* Sc₄GeTe₃ (Pm-3m, #221), Immm chemical order, 50% hetero-pairs: r²SCAN V/N 24 Å^3/atom
* Zr₂CoSi₂ (C2/m, #12): r²SCAN V/N 16 Å^3/atom
* hexagonal chromium disilicide, [11-20] axis strained uniaxially by -1%: SCAN+rVV10 V/N 11 Å^3/atom; vs experiment: unstrained CrSi2 (P6422): volume 12.02 Å³/atom (diffraction)
* KBa2BiO5 (Immm), -0.5% biaxial strain in the (010) plane: HSE06 V/N 19 Å^3/atom
* Y₄AlSb₅ (I4/m, #87): PBEsol V/N 28 Å^3/atom
* Cu₄Cd₂HfSnS₈ (Amm2, #38), [100] axis strained uniaxially by -0.8%: r²SCAN V/N 21 Å^3/atom
* Ti₂Co₃NiSi₄ (C222, #21): HSE06 V/N 12 Å^3/atom
* gamma-silicon nitride (Fd-3m, #227), [110] axis strained uniaxially by +1.6%: r²SCAN V/N 8 Å^3/atom; vs experiment: unstrained Si3N4 (P63/m): volume 10.39 Å³/atom (150 K, diffraction)
* Ni2PtSi (Pmma): PBEsol (remark: doubtful: the cell's symmetry or starting geometry may have kept it from a lower structure) V/N 12 Å^3/atom
* ordered Sn₁.₅Ge₀.₅Pb₅ (R3m, #160): PBEsol V/N 38 Å^3/atom
* PbMgSSe (R3m, #160): r²SCAN V/N 23 Å^3/atom
* W₂Co₃Al₃ (P4mm, #99): r²SCAN V/N 13 Å^3/atom
* niobium monosulfide (P-6m2, #187): PET-OMat-S (machine-learned potential) V/N 16 Å^3/atom; vs experiment: volume 15.55 Å³/atom (diffraction)
* K₂NaYCl₆ (R-3, #148), -3% (0001) biaxial strain: SevenNet-0 (machine-learned potential) V/N 29 Å^3/atom
* Au₁₂Sn₃Sb (Fmm2, #42): PBEsol (remark: doubtful: it relaxed to a cell whose proportions differ from the given one's by over 8%) V/N 19 Å^3/atom
* CaCuO₂ (Cmmm, #65): r²SCAN V/N 12 Å^3/atom
* AgReO4 (I41cd): r²SCAN V/N 17 Å^3/atom; vs experiment: AgReO4 (I41/a): volume 14.18 Å³/atom (297 K, diffraction)
* zinc orthovanadate (R-3m, #166), +2% (0001) biaxial strain: PBEsol V/N 11 Å^3/atom
* Sr₂OTe (P4/nmm, #129), pressurized to 4 GPa: HSE06 V/N 25 Å^3/atom
* inverse spinel magnesium orthotitanate (Imma, #74), +1.5% (001) biaxial strain: PET-MAD-S 1.6 (machine-learned potential) V/N 11 Å^3/atom
* Ag₅PO₄F₂ (Amm2, #38): HSE06 V/N 15 Å^3/atom
* Cs2NaInBr6 (Fm-3m): r²SCAN V/N 35 Å^3/atom
* dry ice (carbon dioxide): optB88-vdW V/N 13 Å^3/atom; vs experiment: volume 14.82 Å³/atom (150 K, diffraction)
* MnFe₂PtPd₂ (C2/m, #12): PET-OMat-S (machine-learned potential) V/N 14 Å^3/atom
* AuAlSe₂ (I-42d, #122): AM05 V/N 24 Å^3/atom
* Pt3Co3Al2 (Pmmm): PET-OMat-S (machine-learned potential) V/N 13 Å^3/atom
* C10H24P2O4 (C2/m), +1% uniaxial strain along [001]: r²SCAN+D3(BJ) V/N 9 Å^3/atom
* UBi₂O₆ (P-3m1, #164): r²SCAN V/N 14 Å^3/atom
* orthorhombic perovskite strontium molybdate(IV) (Imma, #74), [001] axis strained uniaxially by +1.5%: PET-OMat-S (machine-learned potential) V/N 13 Å^3/atom
* In5P4Sb (I-4m2), -1.5% uniaxial strain along [001]: PBEsol V/N 27 Å^3/atom
* CsCuBr2I (I4/mmm): GAM V/N 39 Å^3/atom
* ordered Ta₀.₂₅Nb₀.₇₅Ni₂ (P3m1, #156): r²SCAN V/N 13 Å^3/atom